Simulation summary

crystal	symmetry	theory	result	observed
C2 Si1 Ta1	R3m, rhombohedral	PET-OMAD-S (machine-learned potential)	lowest optical phonon at the zone centre (negative if imaginary) 139.5 cm⁻¹	-
La1 Nb1 O4	P-4m2, tetragonal	PBE0	calculated smallest direct gap 4.165 eV	La1 Nb1 O4 (monoclinic fergusonite, C2/c): band gap = 4.35 eV (powder, UV-vis diffuse reflectance)